Computed values

- C7H7BrN2S (space group P-1, #2), at 3 GPa: HSE06+D3 calculated E_g 4.19 eV
- NaInBiH (space group P63mc): TPSSh calculated E_g 0.48 eV
- Rb2Ag2ZrSe4 (space group C222, #21): PBE0 calculated E_g 3.15 eV
- Ne (space group Fm-3m, #225): HSE06+D3 calculated E_g 14.71 eV; vs lab value: Ne (Fm-3m): band gap 21.58 eV (at an unstated temperature, by optical transmission, on a film)
- Cd2Be4Se3Te3 (space group P3m1, #156), +2.4% biaxial strain in the (0001) plane: CAM-B3LYP calculated E_g 4.10 eV
- SiAs (space group R3m, #160), on the lattice of SiP: HSE06+D3(BJ) (remark: doubtful: the gap is so narrow that the bands may be crossed or inverted) calculated E_g 0.14 eV; vs lab value: unstrained SiAs (C2/m): band gap 1.45 eV (powder, diffuse reflectance)
- Zn4Hg3Se3Te4 (space group R3m, #160): vdW-DF-C09 calculated E_g 0.00 eV
- Mn2IrO4 (space group Imma, #74), Imma order with 46% unlike pairs: r²SCAN (remark: not the ground state) calculated E_g 0.76 eV
- SnF2O3S2 (space group P3121): HSE06+D3(BJ) calculated E_g 1.07 eV
- Co3PdNi2 (space group P3m1, #156): r²SCAN calculated E_g 0.00 eV
- NbCoSe2 (space group P-4m2, #115), +3.6% biaxial strain in the (001) plane, other dimensions held: HSEsol calculated E_g 0.00 eV
- Ag2CaGeS2Se2 (space group Fmm2, #42): HSE06 calculated E_g 2.15 eV